Simulation summary

When Ga4SbP3As2 [Cm] is calculated with PBEsol, the volume is 22.7 Å3/atom.

We ran LDA on trigonal tellurium [P3221] (at 0.5 GPa) and found that its volume is 31.7 Å3/atom. As measured, Te (P3121) at ambient pressure has a volume of 33.94 Å³/atom (diffraction).

We ran SevenNet-l3i5 (machine-learned potential) on EuZnAlP2 [P21/m] (remark: doubtful: it relaxed to a cell whose proportions differ from the given one's by over 8%) and found that its volume is 20.4 Å3/atom.

We ran LDA on CsCl-type cesium hydride and found that its volume is 24.4 Å3/atom. Measurements on CsH (Fm-3m) find a volume of 32.40 Å³/atom (diffraction).